First-principles data

r2SCAN run on Ti2PbSrO6 (#25) (remark: doubtful: two programs disagree under PBEsol) finished: harmonic mean of the directional hole effective masses = 1.051 m0
PBEsol run on ZnMg3Se4 (#166) finished: ΔE_f = -1.04 eV atom⁻¹
PBE run on ScGa2N3 (#186) finished: conduction-band effective mass = 0.21 m0
PBEsol run on Al3AgSn (Cm) finished: mean atomic volume = 18.6 Å³ per atom
PBE+U run on MnZr2Au2F14 (#12) finished: mean atomic volume = 15.9 Å³ per atom
r2SCAN run on AlMn3C (#221), at 10 gigapascals (remark: doubtful) finished: mean atomic volume = 11.5 Å³ per atom
PBEsol run on HfZr3O8 (Pmm2), -3% biaxial strain in the (001) plane, other dimensions held finished: computed energy gap = 4.17 eV
MACE-MPA-0 (machine-learned potential) run on NbHfO4 (#14) (remark: without LO-TO splitting) finished: maximum zone-center phonon frequency (no LO-TO splitting) = 626 cm-1
rev-vdW-DF2 run on MoPI (P-6m2) finished: net magnetic moment μ = 0.34 μB/atom
MACE-MPA-0 (machine-learned potential) run on CaCuOTe (Cmcm) finished: ΔE_f = -1.31 eV atom⁻¹
PET-MAD-S 1.6+D3(BJ) (machine-learned potential) run on PtCdBr6 (#166) finished: ΔE_f = -0.76 eV atom⁻¹
PBEsol run on CoPd (Pm-3m) finished: net magnetic moment μ = 1.13 μB/atom [experiment: CoPd (Fm-3m): saturation moment per atom 1.16 μB (extrapolated to 0 K and infinite field, magnetic induction)]
r2SCAN run on Ni3Si (Pm-3m), +3.6% biaxial strain in the (111) plane, other dimensions held finished: average electron speed at the Fermi level = 1.646 10⁵ m/s
optB86b-vdW run on NiPdGe2 (#31) finished: mean atomic volume = 15.1 Å³ per atom
PBEsol run on VTiO4 (#7) finished: d_min(Ti–first shell) = 1.857 Å, longest Ti–neighbour distance in the first coordination sphere = 2.108 Å
RPBE run on silver (Ag) (#225) finished: mean atomic volume = 18.6 Å³ per atom [experiment: volume 17.05 Å³/atom (293 K, diffraction)]
PBE run on diopside (calcium magnesium metasilicate) finished: d_min(Ca–first shell) = 2.347 Å, longest Ca–neighbour distance in the first coordination sphere = 2.822 Å
PBE run on sodium titanium disulfide (NaTiS2) (#166), fixed NaCrS2 cell finished: net magnetic moment μ = 0.14 μB/atom
MS2 run on NiRu (#123) finished: mean density of states in a window of roughly ±0.2 eV centred on E_F = 1.158 states/eV per atom, average electron speed at the Fermi level = 4.169 10⁵ m/s
r2SCAN run on tantalum diselenide (TaSe2), atomically thin sheet finished: mean density of states in a window of roughly ±0.2 eV centred on E_F = 0.773 states/eV per atom
GW (G0W0@PBEsol) run on niobium iron antimonide (NbFeSb) (#216), uniaxially strained by +4.5% along [001] finished: computed energy gap = 0.27 eV [experiment: unstrained NbFeSb (F-43m): band gap 0.41 eV (room-temperature FTIR reflectance)]
PBE run on ScIn3N4 (#215), fixed Y3ScN4 cell finished: lowest zone-center optical phonon frequency (negative if imaginary) = 112.6 cm-1
SCAN run on VScLa2 (#25) (remark: doubtful: it includes the strain energy of another functional's geometry) finished: ΔE_f = 0.41 eV atom⁻¹
PBE0@PBE run on 4H-silicon carbide, ε_biax = +2% in the (11-20) plane finished: computed energy gap = 3.58 eV [experiment: unstrained SiC (4H, P63mc): band gap 3.26 eV (below 5 K)]
r2SCAN run on silicon-XII, ε_biax = +2% in the (0001) plane (remark: without LO-TO splitting) finished: maximum zone-center phonon frequency (no LO-TO splitting) = 454 cm-1 [experiment: unstrained Si (diamond cubic, Fd-3m): highest zone-centre phonon 520 cm⁻¹ (single crystal, micro-Raman)]
PBEsol run on willemite-II Si3N4 (I-43d), +1.5% uniaxial strain along [111] finished: elastic strain energy = 3.135 meV/atom, uniaxial tensile stress (negative in compression) = 7.179 GPa
MACE-MPA-0 (machine-learned potential) run on Hf2PbCaO6 (#99) (remark: without LO-TO splitting) finished: maximum zone-center phonon frequency (no LO-TO splitting) = 767 cm-1
PBE run on Fe2PtNi9 (P4/mmm), -1% uniaxial strain along [100] finished: net magnetic moment μ = 0.97 μB/atom
MACE-MPA-0 (machine-learned potential) run on rock-salt cadmium sulfide (#225), orthorhombic Pmmn starting cell (remark: doubtful: it includes the strain energy of another functional's geometry) finished: ΔE_f = -0.50 eV atom⁻¹ [experiment: CdS (P63mc): formation enthalpy -0.839 eV/atom (single crystal, 298 K)]
LDA run on AlLuLa2O6 (#148) (remark: doubtful: the cell is unstable against strain in DFT) finished: c11 = 293.5 GPa, c12 = 154.4 GPa, c13 = 111.6 GPa, c33 = 285.2 GPa, c44 = 9.02 GPa
PBEsol run on ZrGe (Fm-3m) finished: mean density of states in a window of roughly ±0.2 eV centred on E_F = 0.248 states/eV per atom, average electron speed at the Fermi level = 4.717 10⁵ m/s, G_H = 52.71 GPa, modulus of elasticity (Hill average) = 138.6 GPa, c11 = 298.4 GPa, c12 = 37.33 GPa
PET-OMat-S (machine-learned potential) run on AgAl3 (P4/mmm) finished: mean atomic volume = 16.7 Å³ per atom